Within r2SCAN meta-GGA, rhombohedral Co<sub>3</sub>PtSr<sub>2</sub> (R-3m) (remark: without LO-TO splitting) is found to have a maximum zone-center phonon frequency (no LO-TO splitting) of 181 cm-1.
rhombohedral SnPb<sub>3</sub>MgS<sub>5</sub> (R3m) was studied in r2SCAN meta-GGA (remark: without LO-TO splitting), where its maximum zone-center phonon frequency (no LO-TO splitting) equals 283 cm-1.
Within GW (G0W0 from r2SCAN), tetragonal CdSiN<sub>2</sub> (I-42d) is found to have a calculated lowest direct bandgap of 3.755 eV.
rhombohedral Al<sub>6</sub>GaAs<sub>7</sub> (R3m) was studied in GFN1-xTB (tight binding), where its volume per atom equals 22.0 Å3/atom.
Within r2SCAN meta-GGA, MnP-type PdSi (-1.2% biaxial strain in the (100) plane) is found to have a lattice parameter a of 5.636 Å, a unit cell dimension b of 3.413 Å, a c-axis lattice parameter of 6.065 Å, a density of 7.658 g/cm3, an average nearest-neighbour interatomic distance of 2.439 Å and a min. Si–1NN distance of 2.439 Å. In the lab, PdSi (Pnma) shows a = 5.599, b = 3.381, c = 6.133 Å (diffraction, on the paper's own axes). In the lab, unstrained PdSi (Pnma) shows a density of 7.69 g/cm³.
Within r2SCAN meta-GGA, Mg4IrPtAl2 (P-6m2) is found to have an enthalpy of formation of -0.66 eV per atom.
Within DD-r2SCANH, Ga4AlAs5 (R3m) (on the lattice of Ga4AlP5) is found to have a calculated band-gap energy of 1.97 eV. Measurements on Al0.2Ga0.8As (alloy, F-43m) find a band gap of 1.7 eV (film, host layers of quantum well solar cell).
Pb4SSe2Te (P4/mmm) was studied in DFT-LDA, where its enthalpy of formation equals -0.47 eV per atom.
rhombohedral Rh<sub>3</sub>Y<sub>2</sub>Ge (R-3m) was studied in PET-OMat-S (machine-learned potential), where its enthalpy of formation equals -0.89 eV per atom.
cubic ordered Si<sub>0.625</sub>Ge<sub>0.375</sub> (P-43m) was studied in r2SCAN meta-GGA, where its density equals 3.539 g/cm3, its average nearest-neighbour interatomic distance equals 2.378 Å, its lattice parameter a equals 5.519 Å, its average bond length from Ge to its 4 closest atoms equals 2.398 Å and its average bond length from Si to its 4 closest atoms equals 2.385 Å.
orthorhombic NiMo (Pmma) (+2.25% shear strain between [001] and [100]) was studied in MVS, where its N(E) within ~0.2 eV of E<sub>F</sub> equals 0.870 states/eV per atom and its mean Fermi speed equals 3.338 10⁵ m/s.
Within PET-OMat-S (machine-learned potential), orthorhombic ZnNiRuSc (Pmmm) is found to have a lowest q = 0 optical phonon frequency ν<sub>opt</sub> (minus sign if imaginary) of 116.9 cm-1.